First-principles data

With HSE, we obtain for rhombohedral RbNb3Mo2O14 [R-3m] a calculated band gap of 3.64 eV. Calculations on R-Nb2O5 with r2SCAN+rVV10 yield a volume of 13.9 Å³/atom. As measured, Nb2O5 (C2/m) has a volume of 14.64 Å³/atom (diffraction). With r2SCAN+rVV10, we obtain for cubic In2SiF6 [Fm-3m] a volume of 16.1 Å³/atom. With a learned potential, on slabs that it relaxed and DFT didn't, we obtain for tetragonal ScV2O4 [I41/amd] a mean surface energy of the equilibrium shape, from slabs that a learned potential relaxed and DFT didn't of 1.27 J/m², a share of the equilibrium shape on its main form of face, from slabs that a learned potential relaxed and DFT didn't of 62 %, a flatness of the equilibrium shape, from slabs that a learned potential relaxed and DFT didn't of 1.02, an elongation of the equilibrium shape, from slabs that a learned potential relaxed and DFT didn't of 1 and a sphericity of the equilibrium shape, from slabs that a learned potential relaxed and DFT didn't of 0.83. Calculations on a hydrogen interstitial (H_i) in rhombohedral Yb6Nb13C18 [R-3] with r²SCAN yield a binding energy of one added H atom of 0.45 eV, a volume that one added H atom takes up of -0.6 Å³ and a change of the cell's net moment with one H atom added of 0.00 μB. With r²SCAN, we obtain for rhombohedral HfTi2Mo3C6 [R3m] a shear modulus of 215 GPa and a Young's modulus of 523 GPa. Calculations on tetragonal Sr2Th2GeSe3 [I4/mmm] with r²SCAN yield a net magnetic moment of 0.00 μB/atom. With r2SCAN+U, we obtain for orthorhombic Li2GaRhTi2O8 [P212121] a density of 4.74 g/cm³ and an energy above competing phases of 11 meV/atom. With r2SCAN+rVV10, we obtain for the (001) surface of tetragonal ZrOSe [P4/nmm] an ionization energy of 6.49 eV. Calculations on orthorhombic Ta2NbN3 [Cmcm] with r²SCAN yield a net magnetic moment of 0.00 μB/atom. Calculations on monoclinic TlInS2 (carriers: holes) with HSE yield a hole mass in HSE06, in the lightest direction of 0.27 mₑ, a hole mass in HSE06, in the heaviest direction of 0.76 mₑ, an assured density-of-states mass of the holes in HSE06 of 0.50 mₑ, a complexity factor of the holes in HSE06 of 1.1, an assured complexity factor of the holes in HSE06 of 1.1 and a least vertical distance from the holes' band to the next, near its edge, in HSE06 of 0.36 eV. Calculations on ZnH(OH) [Cmc21] with r2SCAN+rVV10 yield a net magnetic moment of 0.00 μB/atom. With r²SCAN, we obtain for fergusonite YTaO4 [C2/c] a calculated band gap of 4.62 eV. When it is measured, the optical gap is 5.0 eV (single crystal, absorption edge from Tauc plots of polarized transmittance). With r²SCAN, we obtain for the (0001) surface of trigonal Zr2AgH3 [P-3m1] a surface energy of 0.82 J/m2. Calculations on tetragonal TiRu4AlGe2 [I4/mmm] with r²SCAN yield a volume of 13.5 Å³/atom. Calculations on hexagonal CaMn6Sn6 [P6/mmm] with r²SCAN yield a largest atomic moment of 3.77 μB, a magnetisation of 0.00 T, a size of the spin polarisation at Fermi level of 0.00 % and a lead of parallel spins over the best other order of -21 meV per magnetic atom. Calculations on monoclinic NaCa12Sn4SbTe18 [Cm] with HSE yield a calculated band gap of 0.49 eV. Calculations on orthorhombic Mg2SiO4 [Cmc21] with NEVPT2 yield an energy of Ni²⁺'s ³T2 band of 1.18 eV, an energy of Ni²⁺'s ³T1(F) band of 1.99 eV and an energy of Ni²⁺'s ³T1(P) band of 3.55 eV. With rev-vdW-DF2, we obtain for monoclinic TiNb2MoO10 [P2/m] a net magnetic moment of 0.00 μB/atom. Calculations on interstitial H in PrNiB [P4/nmm] with MS2 (remark: in a cell of 24 atoms) yield a binding energy of one added H atom of 0.75 eV and a volume that one added H atom takes up of -4.5 Å³. Calculations on the (110) surface of BaPdCl4 [Cmc21] with r²SCAN yield an ionization energy of 6.92 eV. Calculations on tetragonal Sr19O18(O2) [P4/nnc] with r²SCAN yield a formation energy of -2.81 eV/atom. With HSE, we obtain for monoclinic Na6Mg(SO4)4 [C2] a calculated band gap of 7.39 eV. Calculations on rhombohedral Pa2CF [R-3m] with r2SCAN+rVV10 yield a shear modulus of 78 GPa and a Young's modulus of 196 GPa.